Simulation summary

Stillinger-Weber (force field) gives rhombohedral Hg2Cd3SeTe4 [R3m] ((10-10) plane strained biaxially by -2.4%) (remark: without LO-TO splitting) a maximum zone-center phonon frequency (no LO-TO splitting) of 240 cm-1. Experiment gives unstrained Se (trigonal, P3121) a highest zone-centre phonon of 233 cm⁻¹ (vibrational spectroscopy). rVV10 predicts that trigonal elemental selenium ((10-10) plane strained biaxially by -0.75%) (remark: without LO-TO splitting) has a maximum zone-center phonon frequency (no LO-TO splitting) of 196 cm-1. DFT-r2SCAN predicts that rhombohedral SnSc2Se [R-3m] (keeping the Sc2GeSe lattice) (remark: without LO-TO splitting) has a maximum zone-center phonon frequency (no LO-TO splitting) of 277 cm-1. HSE06+D3(BJ) gives trigonal Sc2CH2 [P-3m1] (keeping the Sc2CF2 lattice) (remark: without LO-TO splitting) a maximum zone-center phonon frequency (no LO-TO splitting) of 997 cm-1. DFT-PBEsol gives orthorhombic SnCu2Te3 [Imm2] ((001) plane strained biaxially by +0.8%) (remark: without LO-TO splitting) a maximum zone-center phonon frequency (no LO-TO splitting) of 182 cm-1. HISS gives tetragonal Mo5Ti2Ta [I4/mmm] (remark: without LO-TO splitting) a maximum zone-center phonon frequency (no LO-TO splitting) of 309 cm-1. PET-MAD-S 1.6 (machine-learned potential) predicts that orthorhombic TaNa3Se2Po2 [Fmm2] (remark: without LO-TO splitting) has a maximum zone-center phonon frequency (no LO-TO splitting) of 288 cm-1. PET-OMat-S (machine-learned potential) predicts that orthorhombic V4CoTiHf2Ge4 [Amm2] (under an applied pressure of 5 GPa) (remark: without LO-TO splitting) has a maximum zone-center phonon frequency (no LO-TO splitting) of 330 cm-1. DFT-HSE06 predicts that WGe2 [I4/mmm] (-2% biaxial strain in the (001) plane) (remark: without LO-TO splitting) has a maximum zone-center phonon frequency (no LO-TO splitting) of 283 cm-1. DFT-r2SCAN predicts that hexagonal SnTi2 [P6_3/mmc] (under an applied pressure of 8 GPa) (remark: without LO-TO splitting) has a maximum zone-center phonon frequency (no LO-TO splitting) of 312 cm-1. DFT-HSE06 gives tetragonal CdMgSe2 [P-4m2] (remark: without LO-TO splitting) a maximum zone-center phonon frequency (no LO-TO splitting) of 313 cm-1. PET-OMat-S (machine-learned potential) predicts that orthorhombic AgCo2Zr2 [Immm] (+1.5% biaxial (001) strain at constant perpendicular cell length) (remark: without LO-TO splitting) has a maximum zone-center phonon frequency (no LO-TO splitting) of 251 cm-1. DFT-r2SCAN predicts that monoclinic CuAgSr2Se4 [C2/m] (remark: without LO-TO splitting) has a maximum zone-center phonon frequency (no LO-TO splitting) of 229 cm-1. DFT-PBEsol gives rhombohedral Zn4CdS5 [R3m] ([0001]–[11-20] shear strain: +5.4%) (remark: without LO-TO splitting) a maximum zone-center phonon frequency (no LO-TO splitting) of 342 cm-1. GFN1-xTB (tight binding) gives cubic In4AsP3 [Pm-3m] (-1% axial strain in the [110] direction) (remark: without LO-TO splitting) a maximum zone-center phonon frequency (no LO-TO splitting) of 279 cm-1. DFT-r2SCAN predicts that rhombohedral BiScS3 [R3c] (remark: without LO-TO splitting) has a maximum zone-center phonon frequency (no LO-TO splitting) of 341 cm-1. PET-OMAD-S (machine-learned potential) predicts that trigonal SnGeSi4 [P3m1] (remark: without LO-TO splitting) has a maximum zone-center phonon frequency (no LO-TO splitting) of 458 cm-1. PET-MAD-S 1.6 (machine-learned potential) predicts that tetragonal HgBeGeTe4 [I-4] (remark: without LO-TO splitting) has a maximum zone-center phonon frequency (no LO-TO splitting) of 429 cm-1. WC gives cubic AuCaBaAs [F-43m] (remark: without LO-TO splitting) a maximum zone-center phonon frequency (no LO-TO splitting) of 137 cm-1. DFT-PBEsol gives tetragonal BiZnHf [I4/mmm] (keeping the TiZnBi lattice) (remark: without LO-TO splitting) a maximum zone-center phonon frequency (no LO-TO splitting) of 198 cm-1. DFT-HSE06 predicts that YSeO [Cmce] (remark: without LO-TO splitting) has a maximum zone-center phonon frequency (no LO-TO splitting) of 543 cm-1. DFT-PBEsol predicts that trigonal Sc6O [P-31m] (-1.5% axial strain in the [0001] direction) (remark: without LO-TO splitting) has a maximum zone-center phonon frequency (no LO-TO splitting) of 381 cm-1. rVV10 predicts that CrGa2S4 [P-3m1] (remark: without LO-TO splitting) has a maximum zone-center phonon frequency (no LO-TO splitting) of 337 cm-1. Stillinger-Weber (force field) predicts that rhombohedral Cd4SSeTe2 [R3m] (remark: without LO-TO splitting) has a maximum zone-center phonon frequency (no LO-TO splitting) of 343 cm-1. PET-OMAD-S (machine-learned potential) gives monoclinic Sr4GeTeI2 [P2/m] (-3% axial strain in the [100] direction) (remark: without LO-TO splitting) a maximum zone-center phonon frequency (no LO-TO splitting) of 163 cm-1. DFT-PBEsol predicts that tetragonal CaHgC4N4S4 [I-4] (remark: without LO-TO splitting) has a maximum zone-center phonon frequency (no LO-TO splitting) of 2122 cm-1. DFT-HSE06 gives chalcopyrite cadmium silicon diarsenide ((100) plane strained biaxially by +2%) (remark: without LO-TO splitting) a maximum zone-center phonon frequency (no LO-TO splitting) of 384 cm-1. DFT-PBEsol predicts that SrLaPt2Zn2 [P-3m1] (remark: without LO-TO splitting) has a maximum zone-center phonon frequency (no LO-TO splitting) of 193 cm-1. MACE-MPA-0 (machine-learned potential) gives MgPbZnSe3 [P3m1] (remark: without LO-TO splitting) a maximum zone-center phonon frequency (no LO-TO splitting) of 260 cm-1. PET-MAD-S 1.6 (machine-learned potential) gives tetragonal Sn2Al4TeS [I-4] (remark: without LO-TO splitting) a maximum zone-center phonon frequency (no LO-TO splitting) of 339 cm-1. PET-MAD-S 1.6 (machine-learned potential) gives Ti3Pd2 [I4/mmm] (remark: without LO-TO splitting) a maximum zone-center phonon frequency (no LO-TO splitting) of 275 cm-1. CHGNet 0.3.0 (machine-learned potential) predicts that Na3MnH6 [R-3] (-3.6% biaxial strain in the (11-20) plane) (remark: without LO-TO splitting) has a maximum zone-center phonon frequency (no LO-TO splitting) of 2075 cm-1.